BaAg2Al intermetallic in Cmcm, No. 63 / PET-OMat-S (machine-learned potential) / average volume per atom: 27 Å³ per atom
AlFe2GaIr2Ti2 in P-4m2, No. 115, (2,2) superlattice / DFT-PBEsol / average volume per atom: 13 Å³ per atom
Ba2LiCuAs2 in Amm2, 2 + 2 superlattice / DFT (r2SCAN) / average volume per atom: 30 Å³ per atom
magnesium chromium molybdenum nitride (Mg2CrMoN4) in P-3m1, No. 164, (2,2) superlattice / DFT (r2SCAN) / average volume per atom: 9 Å³ per atom
TaNbAu6Zn4 intermetallic in P4/mmm, No. 123, (1,1) superlattice / MACE-MPA-0 (machine-learned potential) / average volume per atom: 17 Å³ per atom
hexagonal chromium heminitride / DFT-PBEsol / average volume per atom: 9 Å³ per atom [measured: volume = 9.97 Å³/atom (diffraction)]
HfZr3Ti3In intermetallic in P-6m2, No. 187, (1,1) superlattice / DFT (r2SCAN) / average volume per atom: 21 Å³ per atom
lanthanum(III) iodide (LaI3) in P63/m, No. 176 / DFT (r2SCAN) / average volume per atom: 41 Å³ per atom
MgNbCo2 intermetallic in Fm-3m, No. 225 / DFT (r2SCAN) / average volume per atom: 14 Å³ per atom
NaNbO3 in Pm-3m / DFT-PBEsol / average volume per atom: 12 Å³ per atom [measured: volume = 12.24 Å³/atom (diffraction)]
AsIn4P2Sb in I-4, No. 82 / SevenNet-0 (machine-learned potential) / average volume per atom: 29 Å³ per atom
BaAuGa intermetallic in Pnma, No. 62 / DFT-PBEsol / average volume per atom: 25 Å³ per atom